With DFT (r2SCAN), we obtain for cubic NdHg (Pm-3m) (remark: doubtful: the cells may be in different spin or electronic states, so their differences needn't come from the stated change) an E_form of -0.57 eV/atom.

Calculations on Zr2SnPt (C2/m) (2 + 2 superlattice) with DFT-PBEsol yield an E_form of -0.78 eV/atom.

Calculations on monoclinic CrTi2HfC4 (Cm) with MACE-MPA-0 (machine-learned potential) yield an E_form of -0.64 eV/atom.

Calculations on Ta2Mo3W3 (Pmmm) (1 + 1 superlattice) with hybrid DFT (HSE06) yield an E_form of -0.11 eV/atom.

Calculations on Ag2SnP2 (P-3m1) with MS2 (remark: doubtful: it includes the strain energy of another functional's geometry) yield an E_form of 0.20 eV/atom.

Calculations on tetragonal ordered Hf0.5Ti0.5Ir (P4/mmm) (superlattice period 1 + 1) with hybrid DFT (HSE06) (remark: doubtful: it includes the strain energy of another functional's geometry) yield an E_form of -1.03 eV/atom.

With DFT-PBEsol, we obtain for B2 HfRu an E_form of -0.76 eV/atom. Measurements on it find a formation enthalpy of -183.6 kJ/mol (calorimetry).

Calculations on triclinic InAl2GaAs2Sb2 (P1) with DFT-PBEsol yield an E_form of -0.21 eV/atom.

With SevenNet-0 (machine-learned potential), we obtain for orthorhombic Cr2HfZrTa2C6 (Pmn21) (superlattice period 2 + 2) (remark: not the ground state) an E_form of -0.42 eV/atom.

With RPA@r2SCAN, we obtain for hexagonal CaMgSbH (P-6m2) an E_form of -0.64 eV/atom.

Calculations on Pt2NiGa (I4/mmm) with DFT (LDA) (remark: doubtful: it includes the strain energy of another functional's geometry) yield an E_form of -0.43 eV/atom.

With RPA@r2SCAN, we obtain for cubic BaSrFeRuO6 (F-43m) (superlattice period 1 + 1) (remark: not the ground state) an E_form of -2.12 eV/atom.

With MACE-MPA-0 (machine-learned potential), we obtain for tetragonal Co6NiPt (P4/mmm) (superlattice period 2 + 2) an E_form of 0.01 eV/atom.

Calculations on orthorhombic La2VWN4 (Pmma) (superlattice period 2 + 2) with DFT (r2SCAN) yield an E_form of -1.27 eV/atom.

With DFT-PBEsol, we obtain for monoclinic YPtSiGe (C2/m) (superlattice period 2 + 2) an E_form of -0.94 eV/atom.

With DFT (r2SCAN), we obtain for orthorhombic TiWRu6Al4 (Pmmm) (superlattice period 1 + 1) an E_form of -0.70 eV/atom.